Computed values

PBEsol+D3(BJ) run on LaAgSeTe in No. 14 finished: bulk modulus = 63 GPa
MACE-MPA-0 (machine-learned potential) run on Ni3Sn4 in No. 12, -0.5% axial strain in the [001] direction finished: volume = 18.3 Å³ per atom [experiment: unstrained Ni3Sn4 (C2/m): volume = 17.86 Å³/atom (diffraction)]